{"formula": "Pt-In compound Pt5In", "sg": "P-62m, hexagonal", "case": "(0001) in-plane biaxial strain of +0.8%", "xc": "HSE06", "computed band gap [eV]": 0.00}
{"formula": "chromium disilicide", "sg": "I4/mmm, tetragonal", "measured": "CrSi2 (P6222): band gap 0.35 eV", "xc": "LAK", "computed band gap [eV]": 0.00}
{"formula": "AsB4N2P", "sg": "P3m1, trigonal", "xc": "HSE06", "remark": "doubtful", "computed band gap [eV]": 0.38}
{"formula": "AlBN2", "sg": "Pm, monoclinic", "xc": "HSE06", "computed band gap [eV]": 2.63}
{"formula": "magnesium mercury zinc telluride MgHg2ZnTe4", "sg": "P3m1, trigonal", "case": "sheared by +3.38% between the [11-20] and [0001] axes", "xc": "HSE06", "computed band gap [eV]": 0.85}
{"formula": "nickel zirconium fluoride NiZrF6", "sg": "Fm-3m, cubic", "xc": "HSE06", "computed band gap [eV]": 6.35}
{"formula": "cesium strontium zinc sulfide Cs2SrZn2S4", "sg": "C2/m, monoclinic", "xc": "evGW0@PBEsol", "computed band gap [eV]": 3.82}
{"formula": "Lu-Ir-Co-In compound LuIrCoIn", "sg": "Imm2, orthorhombic", "xc": "r²SCAN", "computed band gap [eV]": 0.00}
{"formula": "RuSF", "sg": "P3m1", "xc": "rVV10", "computed band gap [eV]": 0.00}
{"formula": "Zr-Zn compound ZrZn7", "sg": "Fm-3m, cubic", "xc": "HSE06", "computed band gap [eV]": 0.00}
{"formula": "V2Pt3Pd", "sg": "Pmm2", "xc": "vdW-DF-cx", "computed band gap [eV]": 0.00}
{"formula": "In-Li-Sn compound InLiSn", "sg": "F-43m, cubic", "xc": "HSE06", "computed band gap [eV]": 0.00}
{"formula": "Rh-Pd compound RhPd5", "sg": "P4/mmm, tetragonal", "case": "(100) in-plane biaxial strain of -1%", "xc": "r²SCAN", "computed band gap [eV]": 0.00}
{"formula": "zinc blende ZnS", "case": "sheared by +1.5% between the [110] and [001] axes", "measured": "unstrained ZnS (sphalerite, F-43m): band gap 3.54 eV (298 K)", "xc": "GGA-PBEsol", "computed band gap [eV]": 2.04}
{"formula": "AgGa2LiSe3Te", "sg": "P1, triclinic", "xc": "HSE06", "computed band gap [eV]": 2.18}
{"formula": "Mo-Ru-Ir-Al compound Mo2RuIr5Al4", "sg": "I4/mmm, tetragonal", "case": "+0.8% strain applied along the [100] axis", "xc": "HSE06", "computed band gap [eV]": 0.00}